First-principles data

formula  space group  case  theory  remark  result  measured
NbCa3N3  Cmcm  oxygen-on-nitrogen substitution (O_N) (6-fold site), 1 out of 12  r²SCAN+rVV10  doubtful: the cell isn't fully relaxed  calculated max. energy gap near EF 0.591 eV; calculated HOMO-LUMO energy gap ΔEHL 0.000 eV  -
AgFr2SbCl6  Fm-3m  neutral chlorine vacancy (V_Cl), 30-atom supercell  r²SCAN+D3(BJ)  -  calculated max. energy gap near EF 0.671 eV; calculated HOMO-LUMO energy gap ΔEHL 0.671 eV  -
Cu2MgSiS4  Pmn2_1  bromine-on-sulfur substitution (Br_S) (site 2 of 3), 1 out of 16  HSE06  -  calculated max. energy gap near EF 1.381 eV; calculated HOMO-LUMO energy gap ΔEHL 1.381 eV; total spin moment per cell 1 Bohr magnetons; maximum site-projected spin moment 0.275 Bohr magnetons  undoped Cu2MgSiS4 (Pmn21): band gap = 3.2 eV (powder, UV/Vis/NIR diffuse reflectance)
Al3NP2  P3m1  neutral P-on-Al antisite (site 2 of 6), 36-atom cell  HSE06  -  calculated max. energy gap near EF 0.891 eV; calculated HOMO-LUMO energy gap ΔEHL 0.891 eV  -
tetragonal ordered Cd$_{0.25}$Hg$_{0.5}$Zn$_{0.25}$S  I-42m, #121  substitutional B impurity at the Zn site, 1 in 4  r2SCAN  -  calculated max. energy gap near EF 0.702 eV; calculated HOMO-LUMO energy gap ΔEHL 0.000 eV  -
SnZn4GeO8  C2/m  neutral tin on the zinc site (Sn_Zn) (6-fold site), 28-atom supercell  TPSSh  doubtful  calculated max. energy gap near EF 0.969 eV  -
Sn2Ge2SeTe3  R3m  -  mBEEF  -  calculated max. energy gap near EF 0.495 eV; calculated HOMO-LUMO energy gap ΔEHL 0.495 eV  -
lithium hydroxide  P4/nmm  -  DSH  -  calculated max. energy gap near EF 9.354 eV; calculated HOMO-LUMO energy gap ΔEHL 9.354 eV  -
antiperovskite Na3TeH  -  neutral hydrogen vacancy (V_H), 40-atom supercell  HSE06  -  calculated max. energy gap near EF 1.427 eV; calculated HOMO-LUMO energy gap ΔEHL 1.008 eV; total spin moment per cell 1 Bohr magnetons; maximum site-projected spin moment 0.017 Bohr magnetons  -
VCu2AgSe4  P-42m  neutral silver on the copper site (Ag_Cu), 32-atom supercell  RS-DDH  -  calculated max. energy gap near EF 1.624 eV; calculated HOMO-LUMO energy gap ΔEHL 1.624 eV  -
Al2GaSc2N5  Imm2  neutral gallium vacancy (V_Ga), 50-atom supercell  HISS  doubtful  calculated max. energy gap near EF 1.284 eV  -
AgKSiF6  P312  magnesium-on-silver substitution (Mg_Ag), 1 out of 6  HSE03  -  calculated max. energy gap near EF 2.753 eV; calculated HOMO-LUMO energy gap ΔEHL 1.250 eV; total spin moment per cell 1 Bohr magnetons  -
cesium metaphosphate  Pnma  neutral cesium vacancy (V_Cs), 40-atom supercell  DD-RSH-CAM  -  calculated max. energy gap near EF 6.782 eV; calculated HOMO-LUMO energy gap ΔEHL 1.383 eV; total spin moment per cell 1 Bohr magnetons; maximum site-projected spin moment 0.428 Bohr magnetons  -
Zr2BiNaO6  R3  -  LDA  -  calculated max. energy gap near EF 3.321 eV; calculated HOMO-LUMO energy gap ΔEHL 3.321 eV  -
ZnMoF6  -  sheet  r²SCAN+rVV10  -  calculated max. energy gap near EF 2.697 eV; calculated HOMO-LUMO energy gap ΔEHL 0.577 eV  -
HfGe3O8  C2/m  neutral H interstitial, 36-atom cell  HSE06  -  calculated max. energy gap near EF 3.900 eV; calculated HOMO-LUMO energy gap ΔEHL 0.000 eV  -
stishovite (silicon dioxide)  P4_2/mnm  iridium-on-silicon substitution (Ir_Si), 1 out of 16  optB86b-vdW  -  calculated max. energy gap near EF 3.368 eV; calculated HOMO-LUMO energy gap ΔEHL 0.052 eV  undoped SiO2 (P42/mnm): optical gap = 8.75 eV (single crystal, 290 K, optical absorption threshold)
Sn3CdO4  P2_1/m  -  HSE06+D3(BJ)  -  calculated max. energy gap near EF 0.553 eV; calculated HOMO-LUMO energy gap ΔEHL 0.553 eV  -
ordered K0.5Na0.5C  Pnma  cesium-on-potassium substitution (Cs_K), 1 out of 8  PBEsol  -  calculated max. energy gap near EF 3.812 eV; calculated HOMO-LUMO energy gap ΔEHL 3.812 eV  -
Ba4SbBr5  C2/m  chlorine-on-bromine substitution (Cl_Br) (3-fold site), 1 out of 15  RS-DDH  -  calculated max. energy gap near EF 3.057 eV; calculated HOMO-LUMO energy gap ΔEHL 3.057 eV  -
double perovskite strontium aluminum tantalate  Fm-3m  sulfur-on-oxygen substitution (S_O), doped with 16.7% sulfur  r²SCAN0  -  calculated max. energy gap near EF 6.218 eV; calculated HOMO-LUMO energy gap ΔEHL 6.218 eV  -
Zn5CdO6  C222  nitrogen-on-oxygen substitution (N_O) (next to 1 Cd and 3 Zn), 1 out of 12  HSE06  -  calculated max. energy gap near EF 1.357 eV; calculated HOMO-LUMO energy gap ΔEHL 1.357 eV; total spin moment per cell 1 Bohr magnetons; maximum site-projected spin moment 0.620 Bohr magnetons  -
B1 lead(II) sulfide  -  selenium-on-sulfur substitution (Se_S), doped with 3.7% selenium  r2SCAN  -  calculated max. energy gap near EF 0.688 eV; calculated HOMO-LUMO energy gap ΔEHL 0.688 eV  undoped PbS (galena, Fm-3m): band gap = 0.4 eV
AuCuSeS3  P21/m  -  HISS  -  calculated max. energy gap near EF 1.570 eV; calculated HOMO-LUMO energy gap ΔEHL 1.570 eV  -
CuAlTe2  I-42d  Ti substituting for Al, 1 in 8  WC  doubtful  calculated max. energy gap near EF 0.378 eV  undoped CuAlTe2 (I-42d): band gap = 2.06 eV (approximate)
hexagonal chromium disilicide  -  tungsten-on-chromium substitution (W_Cr), 1 out of 9  r²SCAN+rVV10  -  calculated max. energy gap near EF 0.498 eV; calculated HOMO-LUMO energy gap ΔEHL 0.498 eV  undoped CrSi2 (C40, P6222): band gap = 0.35 eV (thermal gap, resistivity and Hall effect)
strontium orthostannate  Cmce  manganese-on-tin substitution (Mn_Sn), 1 out of 4  HSE06  -  calculated max. energy gap near EF 3.723 eV; calculated HOMO-LUMO energy gap ΔEHL 3.723 eV; total spin moment per cell 3 Bohr magnetons; maximum site-projected spin moment 2.774 Bohr magnetons  undoped Sr2SnO4 (Cmce): optical gap = 4.6 eV (roughly, at an unstated temperature, by optical absorption)
zinc-blende InAs  F-43m  Ag substituting for In, 1 in 16  mBJ  -  calculated max. energy gap near EF 0.433 eV; calculated HOMO-LUMO energy gap ΔEHL 0.000 eV  undoped InAs (sphalerite, F-43m): band gap = 0.36 eV (at Γ)
Sn2Ge4SeTe5  Pm  -  HISS+SOC  -  calculated max. energy gap near EF 0.271 eV; calculated HOMO-LUMO energy gap ΔEHL 0.271 eV  -
W2Mo2Se5Te3  Pm  neutral Se-on-Te antisite (site 1 of 3), 24-atom cell  rev-vdW-DF2  -  calculated max. energy gap near EF 0.791 eV; calculated HOMO-LUMO energy gap ΔEHL 0.791 eV  -
BiCuBa  P6_3/mmc  -  HSE06  -  calculated max. energy gap near EF 0.269 eV; calculated HOMO-LUMO energy gap ΔEHL 0.269 eV  -
ordered In0.25Al0.75N  P2_1  -  DD-PBE0  -  calculated max. energy gap near EF 4.192 eV; calculated HOMO-LUMO energy gap ΔEHL 4.192 eV  -